{"formula": "CrTa2O6", "sg": "P21/c, no. 14", "case": "transition: Néel", "expt.": "Néel temperature 10.3 K (by neutron diffraction, on a powder)", "xc": "r2SCAN+U fit to orders, Monte Carlo", "Néel point from a spin-model fit to magnetic orders [K]": 28}
{"formula": "Na2AgAs", "sg": "Cmcm, no. 63", "xc": "DFT-PBE", "enthalpy of formation [eV/atom]": -0.39}
{"formula": "barium nickel fluoride", "sg": "Cmc21, no. 36", "xc": "r2SCAN, an upper bound", "potential well depth ΔE of the polar state [meV/atom]": 7.1, "polarisation switching energy barrier Eb [meV/atom]": 7.1}
{"formula": "Cs2RbMnCl6", "sg": "I4/m", "xc": "r2SCAN+rVV10", "remark": "the magnetic order is undecided", "net magnetic moment μ [μB per atom]": 0.40}
{"formula": "Na2SiN2", "sg": "P42/mcm, no. 132", "xc": "hybrid DFT (HSE06)", "enthalpy of formation [eV/atom]": -0.46}
{"formula": "MnTiI4", "sg": "C2/m, no. 12", "xc": "r2SCAN+U+rVV10", "remark": "the magnetic order is undecided", "net magnetic moment μ [μB per atom]": 0.00}
{"formula": "NaTl2CeI6", "sg": "Fm-3m", "xc": "r2SCAN+U", "volume per atom [A^3/atom]": 46.3}
{"formula": "NaFe(SeO4)2", "sg": "C2/m", "xc": "DFT (r2SCAN)", "largest atom-resolved magnetic moment [Bohr magnetons]": 3.92, "Js [T]": 0.00, "ferromagnetic stabilization energy relative to the lowest competing magnetic order [meV per magnetic atom]": -13}
{"formula": "Li2Mg4GeAs2", "sg": "P3m1", "xc": "DFT (r2SCAN)", "net magnetic moment μ [μB per atom]": 0.00}
{"formula": "Rb2NiMnBr6", "sg": "P4/mbm", "xc": "hybrid DFT (HSE06)", "Eg (HSE06) [eV]": 2.75}
{"formula": "V7Al3", "sg": "I4/m, no. 87", "xc": "DFT (r2SCAN)", "enthalpy of formation [eV/atom]": -0.26}
{"formula": "magnesium hexafluorostannate", "sg": "Fm-3m, no. 225", "xc": "r2SCAN+rVV10", "volume per atom [A^3/atom]": 15.2}
{"formula": "LiCuFe2Te4", "sg": "I-42m, no. 121", "xc": "DFT (r2SCAN)", "density [g/cm^3]": 5.22, "energy above the convex hull of competing phases [meV/atom]": 81, "cohesive energy [eV/atom]": 3.24}
{"formula": "LiCu2TaSe4", "sg": "I-42m, no. 121", "xc": "vdW-DF-cx", "E_exfol [meV Å⁻²]": 19.5}
{"formula": "DyInS3", "sg": "R32, no. 155", "xc": "r2SCAN+rVV10", "density [g/cm^3]": 5.26, "energy above the convex hull of competing phases [meV/atom]": 72}
{"formula": "NiFe4Ti3O12", "sg": "P1, no. 1", "xc": "r2SCAN+U", "largest atom-resolved magnetic moment [Bohr magnetons]": 3.90, "Js [T]": 0.56, "ferromagnetic stabilization energy relative to the lowest competing magnetic order [meV per magnetic atom]": -62}